CH3Cl3Sn (Pnma): calculated and measured properties

### Volume
| source | value | notes |
|---|---|---|
| expt. | 20.38 Å³/atom | 293 K, diffraction |
| r2SCAN+D3(BJ) | 19.48 Å³/atom | calculated |
| r2SCAN+rVV10 | 19.07 Å³/atom | calculated |
| MACE-MPA-0+D3(BJ) (machine-learned potential) | 20.85 Å³/atom | calculated |
| HSE06+D3 | 21.4 Å³/atom | calculated |
| rVV10 | 19.07 Å³/atom | calculated |
| PET-MAD-S 1.6+D3(BJ) (machine-learned potential) | 19.31 Å³/atom | calculated |